Experiment gives LuPO4 (I41/amd) a formation enthalpy of -1956 kJ/mol (powder, 298.15 K, oxide-melt solution calorimetry). At the GGA-PBEsol level, zircon-type lutetium phosphate shows a ΔHf of -3.10 eV/atom.

According to MACE-MPA-0 (machine-learned potential), Ni2Pd2Mn3 [R3m] (remark: not the ground state) has an average volume per atom of 12.9 Å^3/atom.

At the GGA-PBEsol level, Sc4Ga3AlN8 [P3m1] shows an effective mass of electrons of 0.29 m₀.

According to GFN1-xTB (tight binding), ordered MoS0.5Se1.5 [P-3m1] (remark: doubtful: it relaxed to a cell whose proportions differ from the given one's by over 8%) has a bulk modulus B of 45 GPa.